Formula  Symmetry  System  Theory  Remark  Result  observed
RbInS2  C2/c  -  r²SCAN+rVV10  -  formation energy -1.18 eV per atom  -
Pb5S2I6  C2/m  -  revPBE  it relaxed far from the starting structure  lattice constant a 16.361 Å; lattice constant b 4.610 Å; lattice constant c 15.666 Å; cell angle β 100.29 degrees  a = 14.338, b = 4.437, c = 14.552 Å (single crystal, single-crystal X-ray diffraction, on the paper's own axes)
xenotime YPO4  -  -  BLYP  -  volume 12.6 Å³ per atom  volume 11.87 Å³/atom (diffraction)
KI  Fm-3m  -  LDA  -  isotropic shear modulus 7.37 GPa; isotropic Young's modulus 19.2 GPa; isotropic Poisson's ratio 0.301; elastic constant C11 40.4 GPa; elastic constant C12 3.8 GPa; elastic constant C13 3.8 GPa  shear modulus 6.2 GPa (cubic), Young's modulus 15.34 GPa (NaCl structure, polycrystal, 298 K, Voigt-Reuss-Hill average of single-crystal constants, from single-crystal elastic constants), Poisson's ratio 0.3, C11 26.7 GPa (adiabatic), C12 4.5 GPa (295 K)
PbBrF  P4/nmm  -  PBE+D3  -  isotropic shear modulus 17.9 GPa; isotropic Young's modulus 47.3 GPa; isotropic Poisson's ratio 0.324; elastic constant C11 75.2 GPa; elastic constant C12 40.5 GPa; elastic constant C13 36.6 GPa  -
UAs2  P4/nmm  -  revPBE+D3  -  formation energy -0.66 eV per atom  formation enthalpy -251 kJ/mol (298 K)
CeSi  Pnma  -  optB86b-vdW  -  lattice constant a 8.171 Å; lattice constant b 3.867 Å; lattice constant c 5.824 Å  a = 8.3, b = 3.955, c = 5.952 Å (diffraction, on the paper's own axes)
Tl3AsSe3  R3m  using the r2SCAN-rVV10 relaxed structure  QSGW  -  theoretical band gap 1.60 eV  band gap 1.3 eV
uvarovite (Ca3Cr2Si3O12)  -  -  LDA  -  volume 10.4 Å³ per atom  volume 10.79 Å³/atom (diffraction)
KBH4  P42/nmc  -  rVV10  -  volume 11.6 Å³ per atom  volume 12.01 Å³/atom (diffraction)
GdPd3  Pm-3m  -  rev-vdW-DF2  -  spin moment of Gd 6.93 μB  -
face-centered cubic Sr  -  -  HSE06  -  net magnetic moment 0.16 μB per atom  -
zinc blende AlP  -  r2SCAN-optimized structure  G0W0@PBE  -  theoretical band gap 2.46 eV  band gap 2.45 eV (300 K, indirect)
chalcopyrite CdGeAs2  I-42d  -  OFR2  -  bulk modulus 63 GPa  bulk modulus 69.9 GPa (from the measured elastic constants of Hailing et al. 1982)
A15 Mo3Si  -  -  RPBE  -  elastic constant C33 450 GPa; elastic constant C44 108 GPa; elastic constant C66 108 GPa  C44 130 GPa (single crystal, nanoindentation)
MgCu2-type LuAl2  -  -  B3LYP  -  volume 19.7 Å³ per atom  -
A15 Nb3Ir  -  -  rev-vdW-DF2  -  net magnetic moment 0.00 μB per atom  -
BiPS4  Ibca  -  r²SCAN+rVV10, corrected for spin-orbit coupling  -  formation energy -0.33 eV per atom  -
L12 ScAl3  Pm-3m  -  r²SCAN, Reuss's bound at 300 K  -  bulk modulus 90 GPa  bulk modulus 99 GPa (L1_2, 298 K)
MnV2O4  Fd-3m  -  LDA  in the listed cell's axes, as a mean over any domains of the calculated F-43m structure  elastic constant C11 244 GPa; elastic constant C12 196 GPa; elastic constant C13 196 GPa; elastic constant C33 244 GPa; elastic constant C44 16.2 GPa; elastic constant C66 16.2 GPa  -
cubic In2O3  -  -  BLYP  -  formation energy -1.56 eV per atom  formation enthalpy -221.3 kcal/mol, or -1.919 eV/atom (298 K)
KInSe2  C2/c  -  PBE0  -  lattice constant a 11.566 Å; lattice constant b 11.576 Å; lattice constant c 15.781 Å; cell angle β 99.68 degrees  -
Zr5Pb3  P63/mcm  -  LDA  -  volume 22.4 Å³ per atom  volume 23.04 Å³/atom (diffraction)
almandine garnet Fe3Al2Si3O12  -  -  PBE+U  -  volume 9.9 Å³ per atom  volume 9.57 Å³/atom (293 K, diffraction)